Computed values

[r²SCAN+D3(BJ)-ATM] monoclinic gallium sesquioxide: cell volume per atom = 10.4 A^3/atom; vs expt.: volume = 10.44 Å³/atom (273 K, diffraction)
[PET-OMat-S (machine-learned potential)] Y3RuZn2 (P4/mmm): ΔEf = -0.39 eV/atom